| Compound | Space group | System | Method | V/N [Å3/atom] | experiment |
|---|---|---|---|---|---|
| 4H-SiC | P6$_3$mc | -1.5% biaxial strain in the (10-10) plane | PBEsol | 10.1 | unstrained SiC (R3m): volume 10.33 Å³/atom (diffraction) |